Formula & Space group & Case & experimental value & Theory & Remark & Result \\
\hline
TiPd4 & I4/m & (001) surface, 3.8 Å film & - & DFT-r2SCAN & - & calculated band gap 0.00 eV \\
IrRhAl4 & - & (010) film, about 7 Å thick (on the ordered crystal's own axes), with Ni for the outermost Al & - & HISS & doubtful & work function 4.18 eV \\
Pd5CuGa6 & Cmmm & - & - & PET-OMat-S (machine-learned potential) & without LO-TO splitting & top zone-centre optical mode 179 cm^-1 \\
Fe4Pt2Pd3 & C2/m & (001) surface, 15.3 Å film & - & DFT-PBEsol & - & work function 4.47 eV \\
Rh4Cu2B3 & Amm2 & neutral B-on-Rh antisite (site 3 of 4), 36-atom cell, from the pure elements & - & BEEF-vdW & doubtful: it includes the strain energy of another functional's geometry & energy of formation 3.42 eV \\
MgZnSe2 & Cm & neutral magnesium vacancy defect (site 2 of 2), under +0.8% of biaxial strain in the (10-10) plane ({211} on the underlying cubic axes), 32-atom cell, from the pure elements & - & PET-OMat-S (machine-learned potential) & - & energy of formation 4.44 eV \\
ZrAu2 & - & thin film exposing the (100) face, about 7 Å thick & - & DFT-r2SCAN & - & work function 4.07 eV \\
AgGa4Al3 & C2/m & (010) surface, 5.8 Å film & - & DFT-HSE06 & - & calculated band gap 0.00 eV \\
Ta2W3MoN6 & Cm & neutral nitrogen vacancy defect (next to 1 Ta and 5 W), 36-atom cell & - & MS0 & - & DOS within ~0.4 eV of EF 0.358 states/eV per atom \\
SrH2S2 & P-3m1 & 2D sheet, 4 layers & - & rVV10 & - & hole conductivity effective mass (directional harmonic mean) 0.756 m0 \\
SrPd2ZnGa & I-4m2 & neutral strontium vacancy defect, 25-atom cell, from the pure elements & - & MACE-MPA-0 (machine-learned potential) & - & energy of formation 3.03 eV \\
V3Ru & Cmcm & (001) surface, 8.4 Å film & - & DFT-PBEsol & - & calculated band gap 0.00 eV \\
Cs2GeI4 & I4/mmm & - & - & DFT (LDA) & - & calculated band gap 1.06 eV \\
Co4PtNiAl2 & C2/m & Zn substituting for Al, 1 in 8 & - & DFT-HSE06 & doubtful: it includes the strain energy of another functional's geometry & substitutional energy 0.42 eV \\
SrNb2O6 & P21/c & Se substituting for O (site 5 of 6), 1 in 24 & - & DFT-r2SCAN & - & substitutional energy 4.90 eV \\
ScNi2Sb & Fm-3m & silicon atom occupying an antimony lattice site, 1 in 8 & - & PET-OMAD-S (machine-learned potential) & - & substitutional energy -0.64 eV \\
WTiMo2S8 & Pmm2 & antimony atom occupying a molybdenum lattice site (site 2 of 2), 1 in 4 & - & r2SCAN+D3(BJ) & - & substitutional energy 4.15 eV \\
Cs2Ga3 & I4/mmm & (101) surface, 17.3 Å film & - & BLYP & doubtful: it includes the strain energy of another functional's geometry & E_surf -0.06 J m⁻² \\
SnGe2SSe5 & Cm & - & - & B3PW91 & doubtful: it includes the strain energy of another functional's geometry & mixing energy relative to Sn3SSe5 and Ge3SSe5 in the P31m structure 12.85 meV per atom \\
Sn3Ge8Si & P3m1 & arsenic atom occupying a silicon lattice site, 1 in 4 & - & r2SCAN+D3(BJ)-ATM & - & substitutional energy 0.19 eV \\
YRuPbSi & P21/m & - & - & r2SCAN+rVV10 & - & DOS within ~0.4 eV of EF 0.348 states/eV per atom \\
Sc4RuIr3 & I4/mmm & neutral Ru vacancy, 32-atom cell & - & r2SCAN+D3(BJ)-ATM+SOC & - & DOS within ~0.4 eV of EF 0.315 states/eV per atom \\
Sc4TaNb3O16 & C2 & - & - & DFT-r2SCAN & - & cell volume per atom 11.7 Å³ per atom \\
BaY2NiO5 & Immm & - & volume 13.65 Å³/atom (diffraction) & DFT-HSE06 & not the ground state & cell volume per atom 13.6 Å³ per atom \\